{"formula": "rhombohedral Ga2Rh3Ni3Ca4", "sg": "#166", "xc": "DFT-r2SCAN", "V/N [Å³/atom]": 17.0}
{"formula": "cubic Zn8Li7N8", "sg": "#216", "xc": "DFT-r2SCAN", "V/N [Å³/atom]": 9.8}
{"formula": "tetragonal Ir2Si", "sg": "#129", "xc": "DFT-r2SCAN", "V/N [Å³/atom]": 14.3}
{"formula": "tetragonal HgAgTi2", "sg": "#129", "xc": "DFT-r2SCAN", "V/N [Å³/atom]": 18.1}
{"formula": "monoclinic Al9Lu2Gd4SiO23N", "sg": "#5", "xc": "DFT-r2SCAN", "V/N [Å³/atom]": 10.9}
{"formula": "tetragonal Co5Mn4Sb4", "sg": "#87", "xc": "DFT-r2SCAN", "V/N [Å³/atom]": 17.5}
{"formula": "hexagonal NbSi2N4", "sg": "#187", "xc": "DFT-r2SCAN", "V/N [Å³/atom]": 11.7}
{"formula": "rhombohedral Pd3Se6S2", "sg": "#148", "xc": "r2SCAN+rVV10", "V/N [Å³/atom]": 20.1}
{"formula": "Ru4AlSi3", "sg": "Im-3m", "xc": "DFT-PBEsol", "V/N [Å³/atom]": 12.4}
{"formula": "orthorhombic NiLaSi2", "sg": "#63", "xc": "revTPSS", "V/N [Å³/atom]": 17.6}
{"formula": "orthorhombic Pd5Lu3", "sg": "#63", "xc": "r2SCAN+rVV10", "V/N [Å³/atom]": 18.2}
{"formula": "hexagonal W17HfS36", "sg": "#187", "xc": "optB86b-vdW", "V/N [Å³/atom]": 18.1}
{"formula": "tetragonal HgBiO2I", "sg": "#99", "xc": "r2SCAN+D4", "V/N [Å³/atom]": 23.3}
{"formula": "YAgTe2", "sg": "P-421m", "xc": "DFT-r2SCAN", "V/N [Å³/atom]": 29.9}
{"formula": "rhombohedral Mo6AlMg2BiO24", "sg": "#146", "xc": "DFT-r2SCAN", "V/N [Å³/atom]": 17.2}
{"formula": "triclinic Mo3MgS4", "sg": "#1", "xc": "r2SCAN+rVV10", "V/N [Å³/atom]": 17.8}
{"formula": "orthorhombic ordered Cd0.5Zn0.5SnO3", "sg": "#26", "xc": "DFT-r2SCAN", "V/N [Å³/atom]": 11.6}
{"formula": "trigonal MoB4", "sg": "#164", "xc": "r2SCAN+rVV10", "V/N [Å³/atom]": 8.6}
{"formula": "hexagonal MnYGe", "sg": "#189", "xc": "DFT-r2SCAN", "V/N [Å³/atom]": 20.0, "experiment": "MnYGe (Pnma): volume 19.69 Å³/atom (diffraction)"}
{"formula": "tetragonal Bi2Zr", "sg": "#140", "xc": "DFT-r2SCAN", "V/N [Å³/atom]": 26.7}
{"formula": "rhombohedral RbBO2", "sg": "#167", "xc": "DFT-r2SCAN", "V/N [Å³/atom]": 16.1, "experiment": "volume 16.12 Å³/atom (293 K, diffraction)"}
{"formula": "monoclinic In6AgTl3Li2Se12", "sg": "#12", "xc": "r2SCAN+rVV10", "V/N [Å³/atom]": 24.1}
{"formula": "Hf2O3Te", "sg": "Pcca", "xc": "r2SCAN+rVV10", "V/N [Å³/atom]": 15.2}
{"formula": "triclinic V3La2Sr6LiO16", "sg": "#2", "xc": "r2SCAN+U", "V/N [Å³/atom]": 13.2}